Computed values

| compound | space group | system | method | remark | result | experiment |
|---|---|---|---|---|---|---|
| rock-salt NdSb | - | - | r²SCAN+rVV10 | 4f moments left out | magnetization M 0.00 μB/atom | saturation moment per atom 1.405 μB (single crystal, in a saturating field, 1.8 K, high-field magnetization) |
| tetragonal Sn2Ru3NiMg2 | P-4m2 | - | r²SCAN | - | enthalpy of formation -0.18 eV/atom | - |
| monoclinic Au2HgS2 | P2_1 | - | r²SCAN | - | magnetization M 0.00 μB/atom | - |
| BaLa2ZnS5 | I4/mcm | - | PBE | - | mass per unit volume 4.83 g/cm³; ΔE vs. competing phases 4 meV atom⁻¹; cohesive energy (E_coh) 4.87 eV/atom | - |
| monoclinic SnThNa2Se4 | P2/m | - | r²SCAN+rVV10 | - | mass per unit volume 5.47 g/cm³; ΔE vs. competing phases 32 meV atom⁻¹; cohesive energy (E_coh) 4.27 eV/atom | - |
| tetragonal Mn2Li4As3 | I4/mmm | - | PBE | - | mass per unit volume 3.77 g/cm³; ΔE vs. competing phases 82 meV atom⁻¹; cohesive energy (E_coh) 3.04 eV/atom; density of states at the Fermi level 0.33 per eV per atom | - |
| BiAuOI2 | Cmme | - | r²SCAN+rVV10 | - | magnetization M 0.00 μB/atom | - |
| tetragonal Os5Ta3 | P4/mmm | - | PBE | - | mass per unit volume 19.72 g/cm³; cohesive energy (E_coh) 8.40 eV/atom; density of states at the Fermi level 1.15 per eV per atom | - |
| Sr2Ta2W2O13 | I4/mmm | - | r²SCAN | - | enthalpy of formation -2.87 eV/atom | - |
| monoclinic OsPTe | P2_1/c | - | HSE06 | - | calculated smallest direct gap 2.36 eV | - |
| monoclinic BaAl2O7B2 | C2 | - | r²SCAN | - | magnetization M 0.00 μB/atom | - |
| orthorhombic Cr2Mn2LiO8 | Imm2 | - | r²SCAN | - | atomic volume 10.4 Å³ per atom | - |
| rhombohedral FeBiKSbO6 | R3 | - | r²SCAN | - | enthalpy of formation -1.58 eV/atom | - |
| monoclinic V2CuO6 | Pm | element: Cu | r²SCAN+U | - | electric field gradient V_zz at the Cu site 21.70 10²¹ V/m²; asymmetry parameter of the electric field gradient at the copper site 0.02; quadrupolar coupling constant C_Q of copper-63 115.43 MHz; zero-field ⁶³Cu NQR line frequency 57.72 MHz | - |
| Fe6CuInH2 | Fm-3m | - | r²SCAN | - | mass per unit volume 8.09 g/cm³; ΔE vs. competing phases 115 meV atom⁻¹; cohesive energy (E_coh) 3.79 eV/atom; density of states at the Fermi level 0.45 per eV per atom | - |
| monoclinic Na2CS3 | C2/c | - | r²SCAN | - | magnetization M 0.00 μB/atom | - |